Simulation summary

Task: estimate the DFT-PBE result for Cs2PdC2 in P-3m1.
Answer: mean atomic volume 30.2 Å^3/atom
When it is measured, the volume is 29.02 Å³/atom (diffraction).

Task: estimate the DFT-r2SCAN result for tin antimonide (SnSb) in Fm3̄m (on the lattice of SnAs) (remark: doubtful).
Answer: density of states N(E) averaged over approximately EF ± 0.2 eV 0.295 states/eV per atom

Q: What does PET-MAD-S 1.6 (machine-learned potential) give for cubic dilithium sulfide?
A: The mean atomic volume is 15.3 Å^3/atom.
When Li2S (Fm-3m) is measured, the volume is 15.62 Å³/atom (diffraction).

Q: What does HSEsol give for zincblende cadmium(II) selenide in F4̄3m?
A: The computed Eg is 1.41 eV.
In experiments on it, the band gap is 1.7 eV (sphalerite, 300 K, direct).

Task: estimate the DFT-PBE result for α-MoB2 in P6/mmm.
Answer: mean atomic volume 8.8 Å^3/atom
In the lab, MoB2 (P6/mmm) shows a volume of 8.14 Å³/atom (diffraction).

Q: What does DFT-PBEsol give for CrB-type vanadium monoboride?
A: The room-temperature resistivity is 9.1 μΩ-cm.
As measured, it has a resistivity of 35 μΩ cm (CrB type).

Task: estimate the PET-OMAD-S (machine-learned potential) result for CaF2 in Fm-3m (at 16 GPa) (remark: without LO-TO splitting).
Answer: highest-frequency Γ mode without LO–TO splitting 395 cm-1
In the lab, CaF2 (fluorite, Fm-3m) at ambient pressure shows a highest zone-centre phonon of 320 cm⁻¹ (Raman spectroscopy).

Task: estimate the DFT-PBEsol result for cubic boron monoarsenide in F4̄3m (+2.4% uniaxial strain along [001]).
Answer: longitudinal sound velocity vl (polycrystalline) 7.612 km/s, aggregate shear-wave velocity VS 4.932 km/s and θD from the mean sound velocity 672.4 K
Experimentally, unstrained BAs (zincblende, F-43m) has a Debye temperature of 800 K.

Task: estimate the PBE+rVV10L result for 2H-metallic silver (at 4.5 GPa).
Answer: lowest zone-centre optic mode frequency (negative when imaginary) 71.43 cm-1

Q: What does DFT-PBEsol give for CdK₄Sb₂ in R3̄m?
A: The ΔEf is -0.40 eV atom⁻¹.

Task: estimate the DFT-PBEsol result for InN₄Sc₂Y in Cmmm.
Answer: direction-averaged hole mass mh (harmonic mean) 0.418 m_0

Q: What does DFT-r2SCAN give for ordered Ga₀.₅Al₀.₅N in R3m (+1.6% biaxial strain in the (0001) plane)?
A: The mean atomic volume is 11.2 Å^3/atom.

Task: estimate the PBE+rVV10L result for rutile SnO2 in P42/mnm (-0.8% biaxial strain in the (001) plane).
Answer: average electron effective mass 0.18 m_0
In the lab, unstrained SnO2 (P42/mnm) shows an electron mass of 0.3 m_e (density-of-states).

Task: estimate the DFT-r2SCAN result for AlAs₂Ga₂Sb in I4̄m2.
Answer: unit-cell parameter a 4.128 Å, lattice parameter c 17.43 Å, ρ_calc 4.897 g/cm^3 and average nearest-neighbor distance 2.504 Å

Q: What does GLLB-SC give for calcite-type aluminium orthoborate in R3̄c?
A: The average electron effective mass is 1.18 m_0.

Task: estimate the DFT-HSE06 result for zincblende gallium monophosphide (-3% biaxial strain in the (111) plane, other dimensions held).
Answer: computed Eg 2.00 eV
Measurements on unstrained GaP (sphalerite, F-43m) find a band gap of 2.24 eV (298 K).

Q: What does DFT-PBE give for δ-hafnium(III) nitride?
A: The density of states N(E) averaged over approximately EF ± 0.2 eV is 0.311 states/eV per atom, the Fermi-surface average of vF is 10.71 10⁵ m/s, the ħω_p (directional average) is 9.139 eV and the direction-averaged ρλ is 6.586 10⁻¹⁶ Ω m².
As measured, HfN (Fm-3m) has a plasma energy of 8.09 eV (film, 295 K, Drude-Lorentz fit to published optical spectra).

Q: What does MACE-MPA-0 (machine-learned potential) give for AlInO₃ in R3m (+2.4% biaxial strain in the (0001) plane, other dimensions held)?
A: The elastic strain energy is 15.74 meV atom⁻¹ and the ⟨σ∥⟩ (tension positive) is 8.859 GPa.

Q: What does GFN1-xTB (tight binding) give for rocksalt boron nitride?
A: The E − EZB is 1812 meV atom⁻¹.

Task: estimate the revTPSS result for ordered Sc₀.₅In₀.₅N in P3m1.
Answer: mean atomic volume 15.2 Å^3/atom

Q: What does DFT (LDA) give for AlN₂Ti in P4/mmm?
A: The mean atomic volume is 8.7 Å^3/atom.

Task: estimate the DFT-r2SCAN result for half-Heusler titanium cobalt antimonide.
Answer: mean atomic volume 16.7 Å^3/atom

Task: estimate the revPBE result for Ag₂In in R3̄m.
Answer: mean atomic volume 20.8 Å^3/atom

Q: What does GLLB-SC give for Ba₃CdF₈ in Pm3̄m (remark: doubtful)?
A: The direction-averaged hole mass mh (harmonic mean) is 3.494 m_0.